First-principles data

We ran DFT-LDA on the (1 1 0) facet of cubic RhCoZnSn in F-43m (8.6 Å film) (remark: doubtful) and found that its E_vac − E_F is 5.0 eV. We ran MACE-MPA-0 (machine-learned potential) on monoclinic K₂TeBr₄I₂ in C2/m (remark: without LO-TO splitting) and found that its highest-frequency Γ mode without LO–TO splitting is 173 cm^-1. When a slab model of the (10-10) surface of Ca₂Cu₃ (about 11 Å thick, with Sr for the outermost Ca) is calculated with hybrid DFT (HSE06), the E_vac − E_F is 2.8 eV. We ran DFT (PBEsol) on the (1 0 0) facet of orthorhombic Ba₂SrGe₆ in Immm (4.7 Å film) and found that its electron affinity (EA) is 2.5 eV. We ran hybrid DFT (HSE06) on the (10-10) surface of Sc3Pd2Cu in P-3m1 (8.0 Å film) and found that its E_vac − E_F is 3.4 eV. We ran hybrid DFT (HSE06) on a neutral Ni vacancy (VNi) in tetragonal Sc₅Ni₂Bi in I4/mcm (32-atom cell) and found that its D(E) averaged from about 0.4 eV below to about 0.4 eV above E_F is 0.697 states/eV per atom. We ran PBEsol+DMFT on the (110) surface of MnGaB in Cmmm (11.1 Å film) and found that its maximum PM-phase persistent d-shell moment is 2.446 μB and its maximum instantaneous local moment of a d shell is 2.899 μB. We ran DFT (r2SCAN) on a freestanding sheet of 2H-CdI₂ (3 layers) and found that its theoretical lowest direct bandgap is 2.981 eV. In the lab, CdI2 (P63mc) shows a smallest direct gap of 3.8 eV (at an unstated temperature, by optical reflectivity, on a single crystal). When a slab model of the (001) surface of ZrNb₂Mo₂ (about 9 Å thick (on the ordered crystal's own axes)) is calculated with HSEsol, the D(E) averaged from about 0.2 eV below to about 0.2 eV above E_F is 0.903 states/eV per atom. When the (010) surface of SnZrS3 in Pnma (3.7 Å film) is calculated with HISS, the valence band maximum below the vacuum level is 7.0 eV. When the (110) surface of Rb5Cl4I in I4/mmm (10.1 Å film) is calculated with WC, the electron affinity (EA) is 0.8 eV. We ran DFT (r2SCAN) on a neutral Nb vacancy (VNb) (16-fold site) in rhombohedral Be₃Nb in R-3m (48-atom cell, Nb-rich) and found that its formation enthalpy is 3.9 eV. When the neutral Sb self-interstitial (Sbᵢ) in tetragonal In₃GaSb₄ in P-4m2 (32-atom cell) is calculated with DFT (r2SCAN), the maximum change in position of a host atom is 2.245 Å. We ran r2SCAN+rVV10 on rhombohedral LiMnCl₃ in R-3 (remark: doubtful) and found that its conduction-band effective mass is 3.13 mₑ. When a neutral C vacancy (Vac_C) (site 2 of 2) in rhombohedral V₅Al₂C₃ in R-3m (40-atom cell) is calculated with optPBE-vdW, the D(E) averaged from about 0.4 eV below to about 0.4 eV above E_F is 0.552 states/eV per atom. When Se substituting for Br in LiBr in F-43m (1 in 27) is calculated with DD-r2SCANH, the theoretical electronic gap between occupied and empty levels is 3.629 eV, the net spin magnetisation per cell is 1 μB and the largest atomic spin magnetic moment is 0.516 μB. We ran TPSS on the (110) surface of Rb2PtH6 in Fm-3m (8.9 Å film) and found that its electron affinity (EA) is 1.3 eV. When orthorhombic ScSeCl in Pmmn is calculated with HSE06+D3, the cell volume per atom is 25 Å³ per atom. When a neutral Pt vacancy (VPt) in tetragonal PtAl₄Si in P4/mmm (24-atom cell, from the pure elements) is calculated with hybrid DFT (HSE06) (remark: doubtful: it includes the strain energy of another functional's geometry), the formation enthalpy is 5.3 eV. We ran DFT (PBEsol) on a neutral As vacancy (VAs) in hexagonal Fr₃As in P6₃/mmc (24-atom cell) and found that its D(E) averaged from about 0.4 eV below to about 0.4 eV above E_F is 0.420 states/eV per atom. When cubic Mn₂FeGe in F-43m is calculated with hybrid DFT (HSE06) (remark: doubtful: it includes the strain energy of another functional's geometry), the formation energy is 0.5 eV/atom. When the (0 1 0) facet of orthorhombic Hf₅Zn in Cmmm (6.5 Å film) is calculated with PET-OMat-S (machine-learned potential), the specific surface energy is 1.8 J/m^2. When MgCdSe2 in P-4m2 is calculated with hybrid DFT (HSE06), the calculated density is 4.426 g/cm3, the mean nearest-neighbour distance is 2.600 Å, the Cd–neighbour distance averaged over the 4 closest atoms is 2.656 Å and the Mg–neighbour distance averaged over the 4 closest atoms is 2.582 Å. When V2MoMn in P4/mmm is calculated with DFT-LDA, the D(E) averaged from about 0.4 eV below to about 0.4 eV above E_F is 0.656 states/eV per atom. When monoclinic BaAg₂SiSe₂Te₂ in C2 is calculated with DFT (PBEsol) (remark: without LO-TO splitting), the highest-frequency Γ mode without LO–TO splitting is 402 cm^-1. When N substituting for O (next to 4 In) in In3AlO6 in P-6m2 (1 in 18) is calculated with DFT (PBEsol) (remark: doubtful), the theoretical largest energy gap near the Fermi level is 1.012 eV. We ran DFT (r2SCAN) on a neutral Ca vacancy (VCa) in tetragonal Ca₂ZnSn in P4/mmm (32-atom cell, from the pure elements) and found that its formation enthalpy is 1.7 eV. When the (0001) facet of rhombohedral V₃C₂ in R-3c (9.1 Å film) is calculated with rev-vdW-DF2 (remark: doubtful: it includes the strain energy of another functional's geometry), the specific surface energy is 3.7 J/m^2. When monoclinic Cd₂SnO₄ in C2/m is calculated with DFT (PBEsol), the cell length a is 11.04 Å, the unit-cell edge length b is 3.282 Å and the lattice parameter c is 5.708 Å. We ran DFT (PBEsol) on As substituting for Si (next to 1 C) in Si3C in P-3m1 (4.17% As) and found that its D(E) averaged from about 0.4 eV below to about 0.4 eV above E_F is 0.234 states/eV per atom. When tetragonal BaRuIrGe₂ in I-4m2 is calculated with BLYP (remark: doubtful: it includes the strain energy of another functional's geometry), the formation energy is -0.5 eV/atom. We ran DFT (r2SCAN) on a neutral P antisite on the Nb site (PNb) in orthorhombic ZrNb₂P in Cmcm (24-atom cell, from the pure elements) and found that its formation enthalpy is 0.7 eV.